First-principles data

| crystal | space group | system | method | remark | result | experiment |
|---|---|---|---|---|---|---|
| SrO$_4$ | C2/c | - | DFT-PBEsol | doubtful: the average over energy may be far from the value at the Fermi level itself, and can even change the other way | density of states within about 0.2 eV of the Fermi energy 1.059 states/eV per atom | - |
| Co$_4$Ge | C2/c | spin-unpolarized | DFT-HSE06 | - | density of states within about 0.2 eV of the Fermi energy 0.472 states/eV per atom | - |
| Cu | Fm$\bar{3}$m | - | BEEF-vdW | - | density of states within about 0.2 eV of the Fermi energy 0.300 states/eV per atom; Fermi-surface average of v$_F$ 11.16 10⁵ m/s; Voigt–Reuss–Hill shear modulus 46.53 GPa; polycrystalline Young's modulus (Hill) 123.8 GPa; elastic constant C$_{11}$ 153.8 GPa; elastic constant C$_{12}$ 106.1 GPa | shear modulus = 47 GPa (298 K), Young's modulus = 123 GPa (approximate value), C11 = 168.4 GPa (single crystal, 300 K, adiabatic), C12 = 122 GPa (cubic, single crystal, 298 K, adiabatic) |
| CuZnO2 | I41/amd | - | DFT-r2SCAN | - | density of states within about 0.2 eV of the Fermi energy 0.212 states/eV per atom; spin polarization near E$_F$ -98.47 %; maximum spin magnetic moment on a single atom 0.620 Bohr magnetons | - |
| CmPt$_2$ | Fd$\bar{3}$m | - | DFT-r2SCAN | - | density of states within about 0.2 eV of the Fermi energy 0.390 states/eV per atom; spin polarization near E$_F$ 21.45 %; maximum spin magnetic moment on a single atom 6.587 Bohr magnetons | - |
| Sr$_3$Pd | P6$_3$22 | - | r2SCAN+rVV10 | doubtful: the average over energy may be far from the value at the Fermi level itself, and can even change the other way | density of states within about 0.2 eV of the Fermi energy 0.570 states/eV per atom | - |
| WNi4Al3 | I4/mmm | +1% uniaxial strain along [001] | DFT-PBEsol | - | density of states within about 0.2 eV of the Fermi energy 0.546 states/eV per atom; strain-induced change in total energy 0.530 meV per atom; uniaxial stress σ (positive in tension) 1.176 GPa | - |
| La$_2$Ni$_4$ZnGa$_3$ | P$\bar{4}$m2 | - | SCAN+rVV10 | - | density of states within about 0.2 eV of the Fermi energy 0.784 states/eV per atom | - |
| Au$_6$CuAl$_2$ | C2/m | biaxial ε$_∥$ = +3.6%, (001) plane | v2-sregTM | - | density of states within about 0.2 eV of the Fermi energy 0.305 states/eV per atom | - |
| Mg$_4$La$_2$PtLi | Amm2 | - | WC | - | density of states within about 0.2 eV of the Fermi energy 0.626 states/eV per atom | - |
| Sc$_3$CoIn | P6$_3$/mmc | -2.4% uniaxial deformation along [1$\bar{1}$00], cell otherwise fixed | DFT-r2SCAN | - | density of states within about 0.2 eV of the Fermi energy 0.853 states/eV per atom; strain-induced change in total energy 4.462 meV per atom; uniaxial stress σ (positive in tension) -2.801 GPa | - |
| LaCuIn | P6$_3$/mmc | at the lattice parameters of LaZnIn | DFT-PBEsol | - | density of states within about 0.2 eV of the Fermi energy 1.082 states/eV per atom | - |
| rock-salt HgSe | Fm-3m | at 1.5 GPa | DFT (LDA) | - | density of states within about 0.2 eV of the Fermi energy 0.534 states/eV per atom; Fermi-surface average of v$_F$ 6.867 10⁵ m/s | - |
| SrMg$_2$Ag$_2$ | I4/mmm | at the lattice parameters of SrMg$_2$Zn$_2$ | DFT-HSE06 | - | density of states within about 0.2 eV of the Fermi energy 0.498 states/eV per atom | - |
| Sb$_3$Ga$_2$N$_5$ | I$\bar{4}$m2 | - | optPBE-vdW | - | density of states within about 0.2 eV of the Fermi energy 0.205 states/eV per atom | - |
| UAg$_2$Ge$_2$ | I4/mmm | - | DFT-PBEsol | - | density of states within about 0.2 eV of the Fermi energy 1.533 states/eV per atom; spin polarization near E$_F$ 74.36 %; maximum spin magnetic moment on a single atom 2.268 Bohr magnetons | - |
| B8 AlAs | - | +1% [0001] uniaxial strain | TPSS | - | density of states within about 0.2 eV of the Fermi energy 0.222 states/eV per atom; Fermi-surface average of v$_F$ 5.980 10⁵ m/s; strain-induced change in total energy 0.411 meV per atom; uniaxial stress σ (positive in tension) 1.071 GPa | - |
| W$_3$N | P6$_3$22 | under 3 GPa pressure | DFT-r2SCAN | - | density of states within about 0.2 eV of the Fermi energy 0.479 states/eV per atom | - |
| Zr$_6$AlCrO$_2$ | Amm2 | under 8 GPa pressure | r2SCAN+SOC | - | density of states within about 0.2 eV of the Fermi energy 0.655 states/eV per atom | - |
| NiAl3 | Pmmm | - | DFT-r2SCAN | - | density of states within about 0.2 eV of the Fermi energy 0.387 states/eV per atom; Fermi-surface average of v$_F$ 7.535 10⁵ m/s | - |
| hexagonal NbB$_2$ | - | - | DFT (LDA) | - | density of states within about 0.2 eV of the Fermi energy 0.345 states/eV per atom; Fermi-surface average of v$_F$ 8.169 10⁵ m/s | - |
| Cs2AgGeBr5Cl | I4mm | - | DFT-HSE06 | - | density of states within about 0.2 eV of the Fermi energy 0.133 states/eV per atom; Voigt–Reuss–Hill shear modulus 10.77 GPa; polycrystalline Young's modulus (Hill) 28.13 GPa; elastic constant C$_{11}$ 39.23 GPa; elastic constant C$_{12}$ 18.93 GPa; elastic constant C$_{13}$ 17.20 GPa | - |
| VAg$_3$ | Pm$\bar{3}$m | - | r2SCAN+rVV10 | - | density of states within about 0.2 eV of the Fermi energy 0.492 states/eV per atom; Fermi-surface average of v$_F$ 3.984 10⁵ m/s; spin polarization near E$_F$ 22.41 %; maximum spin magnetic moment on a single atom 2.771 Bohr magnetons | - |
| Sc$_4$RhAu$_2$Ga | R$\bar{3}$m | under 6 GPa pressure | DFT-r2SCAN | - | density of states within about 0.2 eV of the Fermi energy 0.574 states/eV per atom | - |
| CsLiIrCl$_6$ | P312 | - | DFT-r2SCAN | - | density of states within about 0.2 eV of the Fermi energy 0.669 states/eV per atom; spin polarization near E$_F$ -97.67 %; maximum spin magnetic moment on a single atom 0.584 Bohr magnetons | - |
| Ti$_3$CoPt$_2$Si$_3$ | P3m1 | biaxial ε$_∥$ = -1%, (0001) plane | DFT-PBEsol | - | density of states within about 0.2 eV of the Fermi energy 0.512 states/eV per atom; strain-induced change in total energy 2.050 meV per atom; average in-plane stress (tensile positive) -2.108 GPa | - |
| FeGe2 | C2/m | - | DFT (LDA) | - | density of states within about 0.2 eV of the Fermi energy 0.434 states/eV per atom; spin polarization near E$_F$ 23.74 %; maximum spin magnetic moment on a single atom 0.491 Bohr magnetons | FeGe2 (tetragonal Al2Cu type, I4/mcm): ordered moment = 1.2 μB (for Fe) |
| LaPt$_2$P | Cmmm | - | DFT-HSE06 | - | density of states within about 0.2 eV of the Fermi energy 0.381 states/eV per atom | - |
| IrSn | Pm-3m | - | LDA (VWN) | - | density of states within about 0.2 eV of the Fermi energy 1.109 states/eV per atom; Fermi-surface average of v$_F$ 3.813 10⁵ m/s | - |
| Co3NiCu2 | P4mm | +0.5% biaxial strain in the (001) plane | DFT-PBEsol | - | density of states within about 0.2 eV of the Fermi energy 0.985 states/eV per atom; spin polarization near E$_F$ -66.64 %; maximum spin magnetic moment on a single atom 1.609 Bohr magnetons; strain-induced change in total energy 0.354 meV per atom; average in-plane stress (tensile positive) 1.074 GPa | - |
| TiMnPdCd | Pmmm | biaxial ε$_∥$ = +1.5%, (010) plane | optB88-vdW | doubtful | density of states within about 0.2 eV of the Fermi energy 0.826 states/eV per atom; Fermi-surface average of v$_F$ 2.603 10⁵ m/s; spin polarization near E$_F$ -58.01 %; maximum spin magnetic moment on a single atom 2.375 Bohr magnetons | - |
| WMo$_2$Si$_2$C$_5$ | P3m1 | - | DFT-r2SCAN | - | density of states within about 0.2 eV of the Fermi energy 0.491 states/eV per atom | - |